DFT results

Q: What does PET-OMAD-S (machine-learned potential) give for Heusler YPd2Sn (external pressure of 2.5 GPa)?
A: The frequency of the lowest Γ-point optical mode (negative values denote imaginary frequencies) is 76.83 cm-1.

Task: estimate the HISS result for tetragonal AlN (P42/mnm, tetragonal).
Answer: cell volume per atom 11 A^3/atom
Experiment gives AlN (P63mc) a volume of 10.43 Å³/atom (diffraction).

Q: What does PET-OMat-S (machine-learned potential) give for CaO2 (Cmcm) (+3% biaxial strain in the (001) plane, other dimensions held)?
A: The E_strain is 11.11 meV atom⁻¹ and the mean in-plane stress (negative in compression) is 3.684 GPa.

Q: What does DFT (r2SCAN) give for In2Ga5Sb7 (R3m)?
A: The frequency of the lowest Γ-point optical mode (negative values denote imaginary frequencies) is 24.55 cm-1, the lattice thermal conductivity (κxx + κyy + κzz)/3 at 300 K is 13.54 W m⁻¹ K⁻¹, the κph(300 K) perpendicular to the c axis is 15.11 W m⁻¹ K⁻¹, the c-axis phonon thermal conductivity κph at T = 300 K is 10.38 W m⁻¹ K⁻¹ and the mean phonon thermal conductivity κph at 300 K, excluding phonon-isotope scattering is 13.71 W m⁻¹ K⁻¹.

Task: estimate the DFT (r2SCAN) result for tetragonal CsAgSe (P4/nmm, tetragonal).
Answer: E_form -0.8 eV per atom

Q: What does r²SCAN+rVV10 give for monoclinic Ga3BiSeTe5 (Cm, monoclinic)?
A: The ⟨d⟩ from the Ga site to its 6 NNs is 2.926 Å.

Q: What does DFT (LDA) give for triclinic SbAs3N4O4 (P1, triclinic)?
A: The cell volume per atom is 15 A^3/atom.

Q: What does BLYP give for CsKGaCl5 (Imm2)?
A: The electron effective mass m* is 0.77 m_e.